Simulation summary

r²SCAN gives BaSrTiNbO6 (F-43m) a N(E) within ~0.2 eV of EF of 0.215 states/eV per atom.
HSE predicts that Hf2Ga intermetallic (I4/mcm) (remark: doubtful: it includes the strain energy of another functional's geometry) has a formation enthalpy of -0.4 eV/atom.
PET-MAD-S 1.6+D3(BJ) (machine-learned potential) gives SnS2 (R-3m) (-1.6% biaxial strain in the (0001) plane) a mean atomic volume of 22 Å³ per atom.
GGA-PBEsol predicts that Zr4PtCu intermetallic (I422) has a basal-plane ρλ of 17.78 10⁻¹⁶ Ω m², a ρλ figure of merit for c-axis transport of 10.54 10⁻¹⁶ Ω m², a polycrystalline Poisson's ratio ν (Hill average) of 0.393, an aggregate compressional wave velocity VP of 4.433 km s⁻¹, a vt (polycrystal) of 1.862 km s⁻¹ and a Debye temperature from elastic constants of 234.9 K.
r2SCAN+SOC predicts that the thallium indium bromide TlIn3Br4 (Cmmm) has a mean atomic volume of 37 Å³ per atom.
r2SCAN+D3(BJ) predicts that Nb4S3Se5 (P3m1) (uniaxial strain ε = +2.4% along [1-100]) has a mean atomic volume of 22 Å³ per atom.
rev-vdW-DF2 gives B4P2BiSb (P-4m2) (remark: without LO-TO splitting) a highest-frequency Γ mode without LO–TO splitting of 681 cm-1.
LC-ωPBE gives Zr2N2Se (P-3m1) a calculated band-gap energy of 5.8 eV.
HSE predicts that W2Ni (I4/mcm) has a formation enthalpy of 0.2 eV/atom.
MACE-MPA-0 (machine-learned potential) gives Pb2AlTaO6 (Pmm2) (remark: without LO-TO splitting) a highest-frequency Γ mode without LO–TO splitting of 672 cm-1.
GGA-PBEsol predicts that KMgN3O6 (R3) has an isotropic shear modulus μ (Hill approximation) of 15.13 GPa, an E_Hill of 39.68 GPa, an elastic stiffness c11 of 52.09 GPa, an elastic stiffness c12 of 27.71 GPa and an elastic stiffness c13 of 24.71 GPa.
PET-OMat-S (machine-learned potential) predicts that Cd4HgSSe4 (R3m) has a formation enthalpy of -0.5 eV/atom.
r2SCAN+rVV10 gives Ca2Ge4AsP3 (Pm) a lowest zone-center optical phonon frequency (negative if imaginary) of 76.65 cm-1.
GGA-PBEsol gives MgZnCd2TeSe3 (Cm) (remark: doubtful) a mean electronic dielectric constant ε∞ of 7.301 and a n_avg (long-wavelength limit, mean over directions) of 2.702.
HSE gives calcium pyrotantalate (C2/m) a calculated min. direct gap of 6.384 eV.
GGA-PBEsol predicts that GePb10C (P3m1) has an elastic stiffness c33 of 58.38 GPa, an elastic stiffness c44 of 8.64 GPa, a polycrystalline Poisson's ratio ν (Hill average) of 0.403, an aggregate compressional wave velocity VP of 2.261 km s⁻¹, a vt (polycrystal) of 0.910 km s⁻¹ and a Debye temperature from elastic constants of 93.37 K.
GGA-PBEsol predicts that MgHg3SeTe3 (Amm2) has a Debye temperature from elastic constants of 143.1 K.
LDA predicts that Sc4HfCu intermetallic (P4/mmm) (at the lattice parameters of Sc4HfAg) has a N(E) within ~0.2 eV of EF of 1.379 states/eV per atom.
DD-RSH-CAM predicts that Ga2Al3As5 (Cm) has a calculated band-gap energy of 2.0 eV.
GGA-PBEsol predicts that the silver cadmium gallium selenide AgCdGaSe3 (Cm) has a mean atomic volume of 26 Å³ per atom.
SevenNet-0 (machine-learned potential) gives the thallium copper niobium sulfide TlCu2NbS4 (Ama2) a mean atomic volume of 25 Å³ per atom.
r2SCAN+D3(BJ)-ATM predicts that In4N2PSb (P3m1) (-3% (0001) biaxial strain, out-of-plane dimension fixed) has a mean in-plane stress σ∥ (positive = tensile) of -5.703 GPa.
LDA (VWN) gives Y3Ga (P4/mmm) a N(E) within ~0.2 eV of EF of 1.175 states/eV per atom and a mean Fermi velocity ⟨vF⟩ of 2.443 10⁵ m/s.
DSH gives Rb3InH6 (Fm-3m) a calculated min. direct gap of 4.899 eV.
PBEsol+D3 gives SrTlO6I (P312) a mean atomic volume of 16 Å³ per atom.
HSE gives RbVOCl4 (C2) a mean atomic volume of 28 Å³ per atom.
r2SCAN-L predicts that GaAlNP (P3m1) has a mean atomic volume of 15 Å³ per atom.
TPSS gives the cadmium mercury beryllium selenide Cd2HgBe2Se5 (R3m) (at the lattice parameters of Cd2HgBe2S5) a calculated band-gap energy of 0.9 eV.
r2SCAN+rVV10 gives HfTaNb2C2 (P3m1) (on the lattice of TiTaNb2C2) a N(E) within ~0.2 eV of EF of 0.549 states/eV per atom.
LDA gives orthorhombic antimony trisulfide (uniaxial strain ε = +2% along [001]) a mean atomic volume of 23 Å³ per atom. In the lab, unstrained Sb2S3 (Pnma) shows a volume of 24.37 Å³/atom (diffraction).
LDA gives SnSiSe3 (R-3) a formation enthalpy of -0.2 eV/atom.
SOGGA gives PbSnSSe (R3m) a mean atomic volume of 26 Å³ per atom.